Q: What does PBEsol give for the (11-20) facet of rhombohedral Cl1 Cs1 O3 in R3m (12.7 Å thick film)?
A: The calculated smallest direct gap is 5.238 eV.

Q: What does PBEsol+D3 give for a free-standing 2D crystal of trigonal In1 Si1 Te3 in P-31m (3-layer stack)?
A: The electron affinity is 4.6 eV.

Q: What does PET-OMAD-S (machine-learned potential) give for monoclinic Ag2 Au3 Ca1 Mg1 in C2?
A: The volume is 19 Å³ per atom.

Task: estimate the r2SCAN result for the (110) facet of orthorhombic Fe1 N1 Zr3 in Cmcm (12.5 Å thick film).
Answer: surface energy 2.1 J/m²

Q: What does HSE06 give for a neutral Cu vacancy (site 1 of 7) in Cu14ZnGe in Amm2 (48-atom cell)?
A: The density of states within about 0.4 eV of the Fermi level is 0.237 states/eV per atom.

Task: estimate the r2SCAN+D3(BJ) result for the neutral oxygen interstitial (O_i) in monoclinic In3 La3 Zn8 in C2/m (28-site supercell).
Answer: density of states within about 0.4 eV of the Fermi level 0.421 states/eV per atom

Q: What does PBEsol give for tetragonal Pd1 Ti1 Zr1 in P4/mmm?
A: The bulk modulus is 143 GPa.

Task: estimate the PBEsol result for a neutral lithium-on-titanium antisite defect (Li_Ti) in orthorhombic Li1 N1 O1 Ti1 in Pmmn (32-site supercell) (remark: doubtful).
Answer: net spin moment of the cell 0.300 μB and largest spin moment on one atom 0.043 μB

Task: estimate the r2SCAN result for a neutral Zn-on-Cu antisite (next to 10 Cu and 2 Zn) in Cu7Zn in Fm-3m (32-atom cell).
Answer: mean outward shift of the defect site's first shell of neighbours 0.015 Å and largest shift of a host atom 0.041 Å

Q: What does PET-OMAD-S (machine-learned potential) give for a neutral arsenic monovacancy (V_As) in monoclinic As1 Se3 Tl1 in P21 (pure-element reservoirs, 40-atom supercell)?
A: The formation energy is 0.6 eV.

Task: estimate the LDA result for a neutral sulfur-on-selenium antisite defect (S_Se) (site 2 of 4) in trigonal Pt1 S1 Se1 in P3m1 (36-site supercell).
Answer: density of states within about 0.4 eV of the Fermi level 0.168 states/eV per atom

Task: estimate the r2SCAN result for the (001) surface of CoTeO3 in Pnma (10.5 Å film) (remark: not the ground state).
Answer: electron affinity 3.6 eV

Q: What does HSEsol give for the (110) surface of BeCN2 in I-42d (13.6 Å film)?
A: The ionization potential is 7.4 eV.

Q: What does BEEF-vdW give for Zn substituting for Ge in Ni2GeO4 in Fd-3m (1 in 4)?
A: The net spin moment of the cell is 14 μB and the largest spin moment on one atom is 1.499 μB.

Q: What does HSE06 give for Na substituting for Cu in Cu2O in Pn-3m (1 in 16)?
A: The calculated widest gap near the Fermi level is 2.003 eV and the calculated gap between filled and empty levels is 2.003 eV.
Experiment gives undoped Cu2O (Pn-3m) a band gap of 2.1 eV (298 K).

Q: What does HSE06 give for the (11-20) facet of rhombohedral Bi1 Lu1 O2 in R-3m (6.8 Å thick film) (remark: doubtful)?
A: The calculated smallest direct gap is 0.509 eV.

Task: estimate the r2SCAN result for orthorhombic In2 Lu1 Ni1 in Cmcm.
Answer: volume 20 Å³ per atom

Q: What does r2SCAN+SOC give for the (101) facet of tetragonal palladium(II) selenide in P42/mmc (12.7 Å thick film)?
A: The work function is 5.4 eV.

Q: What does r2SCAN give for orthorhombic Co2 Fe3 Ge1 Mn6 in Cmmm?
A: The net magnetic moment is 1.9 μB per atom.

Task: estimate the HSE06 result for a neutral strontium monovacancy (V_Sr) in orthorhombic ordered Ba0.5Sr0.5Ge in Pmc21 (32-site supercell).
Answer: density of states within about 0.4 eV of the Fermi level 0.237 states/eV per atom

Task: estimate the PBEsol result for L12 FePd3 in Pm-3m.
Answer: lattice constant a 3.825 Å, density 11.13 g/cm³, mean distance to the nearest neighbour 2.705 Å and mean distance from Pd to its 12 nearest neighbours 2.705 Å
In experiments on it, a = 3.849 Å.

Task: estimate the r2SCAN result for Heusler TiCo2Al.
Answer: density of states within about 0.4 eV of the Fermi level 0.351 states/eV per atom and largest spin moment on one atom 0.817 μB
Measurements on it find an ordered moment of 0.35 μB (for Co).

Task: estimate the LDA result for Zn substituting for Ni in O1-NiO2 in P-3m1 (16.7% Zn).
Answer: net spin moment of the cell 2 μB and largest spin moment on one atom 0.234 μB

Task: estimate the BEEF-vdW result for the (110) surface of Ba2Mg3Pt2 in C2/m (8.0 Å film) (remark: doubtful: it includes the strain energy of another functional's geometry).
Answer: surface energy 0.7 J/m²

Q: What does PBEsol give for a cadmium substitutional on gold (Cd_Au) in hexagonal Au3 Hf3 Ir2 in P-62m (site fraction 1/9) (remark: doubtful)?
A: The density of states within about 0.4 eV of the Fermi level is 0.493 states/eV per atom.

Task: estimate the PBEsol result for the (100) facet of monoclinic Co1 Hf2 Sn1 in P21/m (5.4 Å thick film).
Answer: density of states within about 0.2 eV of the Fermi level 0.856 states/eV per atom

Task: estimate the optB86b-vdW result for trigonal niobium subcarbide in P-3m1.
Answer: density of states within about 0.4 eV of the Fermi level 0.508 states/eV per atom

Q: What does r2SCAN give for a neutral indium monovacancy (V_In) in hexagonal Ge1 In1 N2 Zr4 in P-6m2 (32-site supercell)?
A: The density of states within about 0.4 eV of the Fermi level is 0.468 states/eV per atom.

Q: What does PBEsol give for a (11-20) film of SrIrNiZn (about 8 Å thick, with Co for the outermost Ir)?
A: The net magnetic moment is 0.3 μB per atom.

Q: What does HSE06 give for cubic ordered Hf0.75Zr0.25C in Pm-3m?
A: The density of states within about 0.4 eV of the Fermi level is 0.100 states/eV per atom.

Task: estimate the r2SCAN result for orthorhombic Bi2 S5 Te1 Y8 in Immm.
Answer: volume 25 Å³ per atom

Task: estimate the BEEF-vdW result for the (110) facet of tetragonal Al1 In2 Zr3 in P4/mmm (6.5 Å thick film).
Answer: work function 4.0 eV